Calculated properties

B2Al2N3P in Pm | PBE+D3(BJ) | theoretical smallest valence-to-conduction band gap at the same k-point 1.644 eV
HfZr2TiO8 in I-42m, +0.8% uniaxial strain along [001] | r2SCAN | theoretical smallest valence-to-conduction band gap at the same k-point 3.999 eV
WMoS2Se2 in P-6m2, -3% biaxial strain in the (0001) plane | HSE06@PBE | theoretical smallest valence-to-conduction band gap at the same k-point 1.984 eV; vs experiment: WMoS2Se2 (alloy, P63/mmc): optical gap 1.74 eV (nanostructure, UV-Vis absorbance)
gallium sulfide (GaS), 2D form | PBE0@PBE | theoretical smallest valence-to-conduction band gap at the same k-point 4.144 eV
ordered Mg0.5Zn0.5O in R3m, pressure: 4 GPa | PBEsol | theoretical smallest valence-to-conduction band gap at the same k-point 1.669 eV; vs experiment: Mg0.5Zn0.5O (alloy, P63mc): band gap 4.5 eV (film)
ordered Ga0.75Al0.25As in P3m1, uniaxial strain ε = -0.75% along [0001] | HSEsol | theoretical smallest valence-to-conduction band gap at the same k-point 1.370 eV; vs experiment: Ga0.75Al0.25As (alloy, F-43m): band gap 1.81 eV (film, 300 K, direct, reflectivity)
ordered Ba0.5Sr0.5HfO3 in P4/mmm, pressure: 5 GPa | GW (G0W0 from PBEsol) | theoretical smallest valence-to-conduction band gap at the same k-point 5.568 eV
bismuth telluride (Bi2Te3) in R-3m, (0001) biaxial strain, ε = -0.75% | LDA | theoretical smallest valence-to-conduction band gap at the same k-point 0.210 eV; vs experiment: unstrained Bi2Te3 (R-3m): smallest direct gap 0.18 eV
Hf3GeO8 in P-43m | PBE0 | theoretical smallest valence-to-conduction band gap at the same k-point 6.783 eV
kalsilite KAlSiO4 in P31c, -3% equibiaxial strain in (0001), other strain components zero | HSE06@PBE | theoretical smallest valence-to-conduction band gap at the same k-point 6.554 eV
TlGeI3 in Pm-3m | LDA | theoretical smallest valence-to-conduction band gap at the same k-point 0.317 eV
LiCa2LaTi4O12 in I4/mmm, pressure: 4 GPa | HSE06 | theoretical smallest valence-to-conduction band gap at the same k-point 3.493 eV